Simulation summary

[PBEsol] tetragonal Rh4CuAl5 (P4/mmm, tetragonal): volume = 13.1 A^3/atom
[LDA] tetragonal WNi4 (I4/m, tetragonal): volume = 11.0 A^3/atom; vs measured: volume = 11.67 Å³/atom (diffraction)